Calculated properties

According to PBEsol, LiC (Immm, no. 71) (under biaxial strain of +2% in the (010) plane) has a lattice constant a of 3.644 Å, a lattice constant b of 4.795 Å, a lattice constant c of 5.412 Å, a density of 1.331 g/cm³, a mean distance to the nearest neighbour of 1.725 Å and a shortest distance from C to its first shell of neighbours of 1.259 Å. Experimentally, LiC (Immm) has a = 3.652, b = 4.831, c = 5.434 Å (diffraction, on the paper's own axes). Experimentally, unstrained LiC (orthorhombic, Immm) has a density of 1.31 g/cm³ (X-ray).

At the r2SCAN level, Sn₃S₂Se (P3̄m1, no. 164) shows a bulk modulus of 56 GPa.

According to r2SCAN, ReWMo₂S₈ (P6̄m2, no. 187) has a density of states within about 0.4 eV of the Fermi level of 0.240 states/eV per atom.

At the SevenNet-l3i5 (machine-learned potential) level, CdSiAsCl (P3m1, no. 156) (remark: doubtful: it includes the strain energy of another functional's geometry) shows an energy of formation of 0.02 eV/atom.